* hexagonal Sc2CuSi3 (space group P-6m2), spin-orbit: if heavy: linear response in r2SCAN λe-ph 0.39
* ScZrP2 (space group P4/mmm), spin-orbit: if heavy: linear response in r2SCAN λe-ph 0.38
* monoclinic BiSnSe3 (space group P21/m): linear response in PBEsol λe-ph 0.78
* tetragonal ZrNbN (space group P4/nmm), spin-orbit: if heavy: linear response in r2SCAN λe-ph 0.50
* orthorhombic HoRuB2 (space group Pnma): linear response in r2SCAN λe-ph 1.18
* monoclinic Hf5O2N5 (space group C2/m): linear response in r2SCAN λe-ph 0.38
* hexagonal Y3InCN (space group P63mc), spin-orbit: if heavy: linear response in r2SCAN λe-ph 0.41
* orthorhombic TaNb4Cd5 (space group Amm2): linear response in r2SCAN λe-ph 0.82
* hexagonal ScS (space group P63/mmc), spin-orbit: if heavy: linear response in r2SCAN λe-ph 0.33 [experiment: ScS (rocksalt, Fm-3m): electron–phonon coupling constant = 0.61 (ceramic, by McMillan's formula, specific heat with McMillan formula)]
* hexagonal LuMoC2 (space group P63/mmc): linear response in r2SCAN λe-ph 1.15
* rhombohedral Ti2V3C5 (space group R-3m), spin-orbit: if heavy: linear response in r2SCAN λe-ph 0.93
* rhombohedral HoTaC2 (space group R-3m): linear response in r2SCAN λe-ph 0.34